Simulation summary

Formula & Symmetry & System & Functional & Remark & Result & experimental value \\
\hline
LaIn₄AgS₈ & #160 & - & PET-OMAD-S (machine-learned potential) & - & arithmetic mean of the Voigt and Reuss shear moduli 13.46 GPa; polycrystalline Young's modulus (Hill) 37.69 GPa; largest normal-mode wavenumber at the simulation cell's Brillouin-zone center 335.9 cm^-1; ΔE_mix vs. F4̄3m La₅AgS₈ and F4̄3m In₅AgS₈ 38.30 meV/atom; ν_H 0.400; v_L (polycrystal) 4.097 km s⁻¹ & - \\
ZrCuInAl & Pmmm & - & DFT-PBEsol & - & ν_H 0.252; v_L (polycrystal) 5.349 km s⁻¹; shear sound speed (polycrystalline) 3.081 km s⁻¹; Debye temperature (elastic) 393.0 K & - \\
ordered Hf₀.₅Zr₀.₅S₂ & #10 & - & DFT (LDA) & - & average volume per atom 21.1 Å3/atom & - \\
ScZrN & #187 & -1.5% biaxial strain in the (11-20) plane & DFT (r2SCAN) & - & a-axis length 3.159 Å; lattice parameter c 10.68 Å; mass per unit volume 5.346 g/cm3; mean distance to the closest neighbouring atom 2.344 Å; shortest N–neighbor distance in the first coordination shell 2.153 Å; longest N–X distance (X = first-shell neighbor) 2.321 Å & - \\
Y₂HfNbSi₂ & #115 & - & r2SCAN+D3(BJ)-ATM & - & average volume per atom 21.4 Å3/atom & - \\
NaCdIrH₆ & #216 & on the lattice of NaMgIrH6 & DFT (r2SCAN) & - & total (electronic + ionic) dielectric constant 14.5 & - \\
ordered LiSn₀.₅Ge₀.₅SeS & #42 & - & hybrid DFT (HSE06) & - & computed energy gap 2.13 eV & - \\
TiAu₂ & #139 & +2.4% uniaxial strain along [100], other dimensions held & DFT (r2SCAN) & without LO-TO splitting & maximum zone-center phonon frequency (no LO-TO splitting) 211 cm^-1 & - \\
BaLaAl₂Ge₂ & #164 & - & PET-OMat-S (machine-learned potential) & - & average volume per atom 26.2 Å3/atom & - \\
RbKCaSnO₄ & #10 & - & hybrid DFT (HSE06) & - & computed direct gap E_g,dir 3.790 eV & - \\
WIr & #141 & - & DFT (r2SCAN) & - & density of electronic states g(E) within roughly 0.2 eV on either side of the Fermi level 0.748 states/eV per atom; ⟨v_F⟩ 5.048 10⁵ m/s; direction-averaged Drude plasma frequency 6.393 eV; bare in-plane plasma frequency ω_p,ab 5.947 eV; unscreened plasma frequency along c 7.203 eV; direction-averaged resistivity scaling figure of merit (ρ_0λ) 7.136 10⁻¹⁶ Ω m² & - \\
CoPdNi₄ & #65 & +0.75% biaxial strain in the (001) plane & r2SCAN+rVV10 & - & density of electronic states g(E) within roughly 0.2 eV on either side of the Fermi level 1.052 states/eV per atom; spin polarisation near the Fermi level -71.37 %; maximum local spin moment 2.107 μ_B & - \\
B₂NP & #31 & - & GFN1-xTB (tight binding) & - & softest optical mode frequency at q = 0 (negative if unstable) 208.7 cm^-1 & - \\
hcp Au & #194 & - & DFT-PBEsol & - & electrical resistivity at 300 K 2.9 uOhm cm & Au (fcc, Fm-3m): resistivity 2.35 μΩ cm (293 K) \\
HfZr₂Cu & #123 & - & DFT (r2SCAN) & - & electrical resistivity at 300 K 40.2 uOhm cm & - \\
BeCdSn₂P₄ & #82 & - & DFT (LDA) & - & computed energy gap 0.78 eV & - \\
PdPtNiSi3 & R3m & - & DFT (LDA) & - & density of electronic states g(E) within roughly 0.2 eV on either side of the Fermi level 0.364 states/eV per atom & - \\
In₂BiSbS₆ & #31 & +1.5% biaxial strain in the (100) plane, other dimensions held & DFT (r2SCAN) & - & computed energy gap 1.83 eV & - \\
SnCdSe₂ & #186 & - & r2SCAN+rVV10 & without LO-TO splitting & maximum zone-center phonon frequency (no LO-TO splitting) 218 cm^-1 & - \\
ordered CaCd₀.₅Zn₁.₅Se₃ & #156 & - & LDA+SOC & - & hole effective mass m_h* harmonically averaged over directions 0.420 m_e & - \\
CaAg₂Ge₂ & #139 & -1% uniaxial strain along [110] & DFT (r2SCAN) & - & softest optical mode frequency at q = 0 (negative if unstable) 65.55 cm^-1 & - \\
In2Al2AsSb3 & P-4m2 & - & PET-OMAD-S (machine-learned potential) & without LO-TO splitting & maximum zone-center phonon frequency (no LO-TO splitting) 320 cm^-1 & - \\
Sr₂MnWO₆ & #87 & - & PBE0-1/3 & not the ground state & computed energy gap 3.92 eV & - \\
ordered Mo₀.₇₅W₀.₂₅SSe & #1 & - & PET-MAD-S 1.6+D3(BJ) (machine-learned potential) & - & average volume per atom 19.3 Å3/atom & - \\
SrAgCuGe2 & I-4m2 & - & optB88-vdW & - & ΔH_f -0.36 eV per atom & - \\
delafossite AgAlO₂ & #166 & -1.5% biaxial strain in the (10-10) plane & DFT (r2SCAN) & - & average volume per atom 10.8 Å3/atom & unstrained AgAlO2 (P63/mmc): volume 11.09 Å³/atom (diffraction) \\
ordered AlP₀.₂₅As₀.₅Sb₀.₂₅ & #121 & - & PET-OMat-S (machine-learned potential) & without LO-TO splitting & maximum zone-center phonon frequency (no LO-TO splitting) 395 cm^-1 & - \\
AlAsSiSe & #156 & - & DD-RSH-CAM & - & computed energy gap 1.84 eV & - \\
AgCuIn₂SeSTe₂ & #1 & - & optPBE-vdW & - & ΔH_f -0.35 eV per atom & - \\
MnPt7 & Fm-3m & - & MACE-MPA-0 (machine-learned potential) & not the ground state & softest optical mode frequency at q = 0 (negative if unstable) 71.28 cm^-1 & - \\
SbAsSSe₂ & #12 & - & r2SCAN+rVV10+SOC & doubtful: the cell and its end members may not have kept one structure & ΔE_mix vs. R3̄m Sb₂SSe₂ and R3̄m As₂SSe₂ 16.10 meV/atom & - \\
Cd₂YSnN & #123 & - & DFT-PBEsol & - & bulk resistivity × MFP, basal plane 22.66 10⁻¹⁶ Ω m²; bulk resistivity × MFP, c direction 29.31 10⁻¹⁶ Ω m²; ν_H 0.296; v_L (polycrystal) 4.351 km s⁻¹; shear sound speed (polycrystalline) 2.341 km s⁻¹; Debye temperature (elastic) 287.6 K & - \\